First-principles data

Crystal	Space group	System	Theory	Remark	Result	experimental value
diamond cubic Si	Fd-3m	-	rVV10	the same as without the splitting, since it has no polar mode	highest zone-center phonon frequency with LO-TO splitting 498 cm-1	zone-centre LO phonon 508 cm⁻¹ (diamond, 290 K)
chlorargyrite (silver chloride)	-	-	LDA	-	shear modulus of a randomly oriented polycrystal 8.86 GPa; Young's modulus (isotropic average) 25.5 GPa; polycrystalline Poisson's ratio ν 0.439; single-crystal elastic constant C11 97.8 GPa; single-crystal elastic constant C12 55.4 GPa; single-crystal elastic constant C13 55.4 GPa	shear modulus 7.1 GPa, Young's modulus 20 GPa, Poisson's ratio 0.41 (cerargyrite), C11 60 GPa (single crystal, 298 K), C12 36.2 GPa (single crystal, 293 K, ultrasonic)
rutile GeO2	P42/mnm	-	r2SCAN0	-	shear modulus of a randomly oriented polycrystal 166 GPa; Young's modulus (isotropic average) 418 GPa; polycrystalline Poisson's ratio ν 0.255; single-crystal elastic constant C11 375 GPa; single-crystal elastic constant C12 209 GPa; single-crystal elastic constant C13 200 GPa	shear modulus 150.8 GPa (rutile structure, 298 K, isotropic average), Young's modulus 378 GPa (tetragonal, isotropic average), Poisson's ratio 0.256 (rutile, 293 K, Hill average of single-crystal elastic constants, ultrasonic pulse), C11 337.2 GPa (rutile structure, 298 K), C12 188.2 GPa (single crystal, ultrasonics), C13 187.4 GPa (single crystal, ultrasonics)
rocksalt zirconium carbide	Fm-3m, No. 225	-	vdW-DF2	-	bulk elastic modulus 199 GPa	bulk modulus 226 GPa (initial value from lattice parameter compression, shock-based marker pressure scale, high-pressure X-ray diffraction)
aluminum arsenide	-	-	MS2	-	ω_TO(Γ) 366 cm-1	zone-centre TO phonon 361 cm⁻¹
rocksalt lithium iodide	-	-	PBEsol	-	a 5.903 Å	a = 6 Å (rock salt, X-ray diffraction)
rocksalt calcium selenide	Fm-3m, No. 225	-	r2SCAN0	-	theoretical direct gap E_g^dir 5.04 eV	smallest direct gap 4.9 eV (at an unstated temperature)
magnesium tantalate	P42/mnm, No. 136	-	B3LYP	-	theoretical direct gap E_g^dir 4.70 eV	optical gap 4.28 eV (at an unstated temperature, from the absorption edge in transmission, on a single crystal)
orthorhombic thulium orthoferrite	-	-	RPBE	-	cell volume per atom 11.5 Å^3/atom	volume 11.10 Å³/atom (diffraction)
barium manganese arsenide	I4/mmm, No. 139	geometry optimized with r2SCAN	G₀W₀@HSE06	-	theoretical direct gap E_g^dir 1.35 eV	-
In4P6S18	P21/c, No. 14	cell and ions relaxed in r2SCAN+rVV10	DD-RSH-CAM with spin-orbit coupling	-	theoretical VBM–CBM gap 3.04 eV	-
delta-cesium lead iodide	-	-	PBE+D3	-	E_f -1.04 eV atom⁻¹	formation enthalpy -538.9 kJ/mol (solution calorimetry in DMSO)
rocksalt europium monoxide	-	-	HSE06+D3	-	magnetic moment 3.50 μB/atom	saturation moment per atom 3.4 μB (NaCl type, 0 K)
PdCs2Se8	I41/acd, No. 142	cell and ions relaxed in r2SCAN+rVV10	r2SCAN0	-	theoretical VBM–CBM gap 2.88 eV	-
zero-dimensional perovskite tetracesium lead hexabromide	R-3c, No. 167	cell and ions relaxed in r2SCAN+rVV10	r2SCAN with spin-orbit coupling	-	theoretical direct gap E_g^dir 3.48 eV	optical gap 3.94 eV (single crystal, 295 K, optical absorption)
GaYBa2Te5	Cmc21, No. 36	cell and ions relaxed in r2SCAN+rVV10	B3LYP	-	theoretical direct gap E_g^dir 1.42 eV	band gap 1.08 eV (powder, diffuse reflectance)